{"compound": "CrCuAl2", "space_group": "P4/mmm, No. 123", "system": "neutral Al on the Cr site (Al_Cr), 32 atoms/cell", "method": "HSEsol", "density of states within about 0.4 eV of the Fermi level [states/eV per atom]": 0.276, "spin polarisation near the Fermi level [%]": 0.93, "net spin moment of the cell [μB]": 22.61, "largest spin moment on one atom [μB]": 3.327}
{"compound": "FrLiHgS2", "space_group": "I-4m2, No. 119", "system": "substitutional In impurity at the Hg site (In_Hg), 20% In-doped", "method": "hybrid DFT (HSE06)", "remark": "doubtful: the k-mesh, or the interpolation on it, may be too coarse", "calculated widest gap near the Fermi level [eV]": 1.950}
{"compound": "Fe6SiGe2", "space_group": "P31m", "system": "neutral Fe vacancy (4-fold site), 27-atom cell, from the pure elements", "method": "hybrid DFT (HSE06)", "remark": "doubtful: it includes the strain energy of another functional's geometry", "formation energy [eV]": 0.04}
{"compound": "Ca2Zn3Al(010) surface", "space_group": "Cm, No. 8", "system": "slab thickness = 4.5 Å", "method": "DFT (r2SCAN)", "density of states within about 0.2 eV of the Fermi level [states/eV per atom]": 0.619}
{"compound": "BaAsF", "space_group": "Cmcm", "system": "(001) surface, 4.3 Å film", "method": "DFT (r2SCAN)", "density of states within about 0.2 eV of the Fermi level [states/eV per atom]": 1.011}
{"compound": "ZrTi4Co(110) surface", "space_group": "P4/mmm, No. 123", "system": "slab thickness = 8.4 Å", "method": "DFT (PBEsol)", "density of states within about 0.2 eV of the Fermi level [states/eV per atom]": 1.284, "largest spin moment on one atom [μB]": 0.000}
{"compound": "InAl4As3Sb2(010) surface", "space_group": "Cm, No. 8", "system": "slab thickness = 8.4 Å", "method": "BLYP+D3", "remark": "doubtful: it includes the strain energy of another functional's geometry", "surface energy [J/m2]": 0.76}
{"compound": "La2YGaN", "space_group": "P4/mmm", "system": "neutral Y interstitial, 30-atom cell", "method": "DFT (r2SCAN)", "remark": "doubtful: the cell's symmetry or starting geometry may have kept it from a lower structure", "largest shift of a host atom [Å]": 0.389}
{"compound": "Ta2Nb2As7P", "space_group": "P1, No. 1", "method": "TM", "calculated band gap [eV]": 0.00}
{"compound": "johachidolite (CaAlB3O7)", "system": "neutral O-site vacancy (V_O) (site 2 of 3), 48 atoms/cell", "method": "r2SCAN+D3(BJ)", "calculated widest gap near the Fermi level [eV]": 3.801, "calculated gap between filled and empty levels [eV]": 3.801}
{"compound": "KCNSe", "space_group": "P21/c", "system": "Rb substituting for K, 1 in 8", "method": "DFT (r2SCAN)", "remark": "doubtful: the cell isn't fully relaxed", "substitution energy [eV]": -0.03}
{"compound": "WVO4(100) surface", "space_group": "Pmn21, No. 31", "system": "slab thickness = 5.6 Å", "method": "hybrid DFT (HSE06)", "magnetic moment [μB/atom]": 0.33}
{"compound": "BeAs2", "space_group": "C2/c", "system": "P substituting for As (site 2 of 5), 1 in 16", "method": "evGW0@r2SCAN", "calculated widest gap near the Fermi level [eV]": 1.073, "calculated gap between filled and empty levels [eV]": 1.073}
{"compound": "In2Sn2O7", "space_group": "C2/m, No. 12", "method": "DD-r2SCANH", "calculated band gap [eV]": 3.90}
{"compound": "SnGeTa2O6", "space_group": "C2, No. 5", "method": "mBEEF", "volume [Å³/atom]": 16.3}
{"compound": "ZrCoSi3(100) surface", "space_group": "Cmmm, No. 65", "system": "slab thickness = 3.8 Å", "method": "hybrid DFT (HSE06)", "magnetic moment [μB/atom]": 0.40}
{"compound": "MgWPd6", "space_group": "P4/mmm, No. 123", "system": "neutral Mg on the W site (Mg_W), 32 atoms/cell", "method": "DFT (r2SCAN)", "density of states within about 0.4 eV of the Fermi level [states/eV per atom]": 0.534}
{"compound": "MgTa2O6", "space_group": "P42/mnm, No. 136", "method": "RS-DDH", "calculated widest gap near the Fermi level [eV]": 4.637, "calculated gap between filled and empty levels [eV]": 4.637, "experiment": "optical gap 4.28 eV (at an unstated temperature, from the absorption edge in transmission, on a single crystal)"}
{"compound": "Mo2SnS6", "space_group": "P3m1, No. 156", "system": "neutral Sn on the S site (Sn_S) (site 4 of 6), 36-atom supercell, elemental reference states", "method": "revTPSS", "remark": "doubtful: it includes the strain energy of another functional's geometry", "formation energy [eV]": 2.53}
{"compound": "Hf5Ge3", "space_group": "P63/mcm, No. 193", "system": "substitutional vanadium impurity at the Ge site, 1 out of 12", "method": "BEEF-vdW", "remark": "doubtful: it includes the strain energy of another functional's geometry", "substitution energy [eV]": 2.25}
{"compound": "TlSe-type KInS2(100) surface", "space_group": "I4/mcm, No. 140", "system": "slab thickness = 15.4 Å", "method": "PBEsol+D3", "electron affinity [eV]": 3.83}
{"compound": "MgHf2Ir3(101) surface", "space_group": "P4/mmm, No. 123", "system": "slab thickness = 9.0 Å", "method": "r2SCAN+SOC", "remark": "doubtful: it includes the strain energy of another functional's geometry", "surface energy [J/m2]": 2.44}
{"compound": "SrPtGa3(100) surface", "space_group": "Cmcm, No. 63", "system": "slab thickness = 12.6 Å", "method": "r2SCAN+SOC", "remark": "doubtful: it includes the strain energy of another functional's geometry", "surface energy [J/m2]": 1.20}
{"compound": "ThAsS(101) surface", "space_group": "P4/nmm, No. 129", "system": "slab thickness = 10.7 Å", "method": "DFT (PBEsol)", "work function [eV]": 4.09}